Simulation summary

| crystal | symmetry | system | functional | volume per atom [Å3/atom] | experiment |
|---|---|---|---|---|---|
| ordered Zr0.5Ti0.5MnCo | P-4m2 | (2+2) SL | PBEsol | 12.8 | - |
| TiCo2Pt | P4/mmm | - | PET-OMat-S (machine-learned potential) | 12.8 | - |
| ordered CaMg2Se1.5S1.5 | P2/m | (1+1) SL | HSE06 | 20.7 | - |
| RhAuCd2In2 | P4/mmm | 4 + 4 superlattice | HSE06 | 22.4 | - |
| Cr4Fe2AlGa | Pmmm | 1 + 1 superlattice | r2SCAN | 11.4 | - |
| 1T-CrTe2 | P-3m1 | - | LDA | 23.2 | - |
| HfNbS2Te2 | P3m1 | - | rVV10 | 25.2 | - |
| NbMoAs2 | Imm2 | (1+1) SL | LAK | 17.4 | - |
| MnRh5 | Cmmm | - | PBEsol | 13.3 | - |
| Cr3Si-type Mo3Si | - | - | mBEEF | 14.3 | volume = 14.58 Å³/atom (diffraction) |
| CoNi | P4/mmm | (3+3) SL | LDA | 10.0 | - |
| LaYMnRh2 | Pmmm | 1 + 1 superlattice | PET-OMat-S (machine-learned potential) | 21.2 | - |